{"compound": "titanium(III) oxyfluoride", "space_group": "Pna21", "method": "a test of r2SCAN+U's magnetic order (no splitting calculated)", "mean altermagnetic spin-splitting energy calculated with the HSE06 hybrid functional [eV]": 0.000}
{"compound": "Ce10Co2Si5", "space_group": "I422", "method": "DFT (r2SCAN)", "density of states at the Fermi energy [per eV per atom]": 0.834}
{"compound": "MgNNa", "space_group": "P-421m", "method": "hybrid DFT (HSE06)", "calculated smallest direct gap [eV]": 1.81}
{"compound": "CaCl2FRb", "space_group": "P4/mmm", "method": "hybrid DFT (HSE06)", "calculated smallest direct gap [eV]": 6.93}
{"compound": "magnesium alanate", "space_group": "P-3m1", "method": "G0W0 with the Bethe-Salpeter equation (from r2SCAN)", "remark": "estimated for the indirect exciton, with the direct one at 7.10 eV", "calculated G0W0+BSE optical gap [eV]": 6.78}
{"compound": "Ba3Y4O9", "space_group": "R-3c", "method": "DFT (r2SCAN)", "magnetic moment [Bohr magnetons per atom]": 0.0}
{"compound": "KNiO4Sn", "space_group": "P2", "method": "DFT (r2SCAN)", "largest atom-resolved magnetic moment [μB]": 1.60, "net magnetization [T]": 0.00, "energetic preference for ferromagnetism over the lowest-lying alternative ordering [meV per magnetic atom]": -4}
{"compound": "ClFO3Si2", "space_group": "P3", "method": "hybrid DFT (HSE06)", "calculated energy gap [eV]": 7.5}
{"compound": "Ba3La2Fe3O12", "space_group": "P1", "method": "r2SCAN+U", "remark": "the magnetic order is undecided", "largest atom-resolved magnetic moment [μB]": 3.86, "net magnetization [T]": 0.24, "energetic preference for ferromagnetism over the lowest-lying alternative ordering [meV per magnetic atom]": -4}
{"compound": "CaPd2Tl", "space_group": "P63/mmc", "method": "DFT (PBE)", "heat of formation [eV atom⁻¹]": -0.5}
{"compound": "TaMoC", "space_group": "P31m", "method": "DFT (r2SCAN)", "mean atomic volume [Å³/atom]": 13}
{"compound": "LiO5SiTa", "space_group": "Cc", "experiment": "LiO5SiTa (P21/c): volume = 11.91 Å³/atom (diffraction)", "method": "DFT (PBE)", "mean atomic volume [Å³/atom]": 12}